CsRbLi4BiSb (space group Pmm2) / vdW-DF2 / mean atomic volume: 33.3 Å³ per atom
NaAg2InCl6 (space group R3) / HSE06 / mean atomic volume: 24.9 Å³ per atom
ordered ZnS0.25Se0.5Te0.25 (space group Pmm2) / PBEsol / mean atomic volume: 22.8 Å³ per atom
KTlInNbTe4 (space group I222) / PET-OMat-S (machine-learned potential) / mean atomic volume: 37.9 Å³ per atom
ordered BeS0.5Se0.5 (space group P-4m2), at p = 8 GPa / HSE12s / mean atomic volume: 14.4 Å³ per atom
MgHgTe2 (space group I-42d), at 2 GPa / r2SCAN+SOC / mean atomic volume: 32.9 Å³ per atom
ordered ZnS0.5Se0.5 (space group P3m1) / SG4 / mean atomic volume: 20.8 Å³ per atom
CsRbLiRhBr6 (space group P3m1), +1.5% isotropic strain within the (11-20) plane / AM05 / mean atomic volume: 32.5 Å³ per atom
SrBr2 (space group P4_2/mnm) / PBEsol / mean atomic volume: 38.2 Å³ per atom; vs expt.: SrBr2 (P4/n): volume 32.22 Å³/atom (diffraction)
MoTaC2 (space group P63/mmc) / r2SCAN / mean atomic volume: 11.0 Å³ per atom
ZnSe (space group P3m1) / PET-OMat-S+D3(BJ) (machine-learned potential) / mean atomic volume: 22.7 Å³ per atom; vs expt.: ZnSe (F-43m): volume 22.55 Å³/atom (diffraction)
ScZrRuPt (space group I-4m2) / HSE06 / mean atomic volume: 17.4 Å³ per atom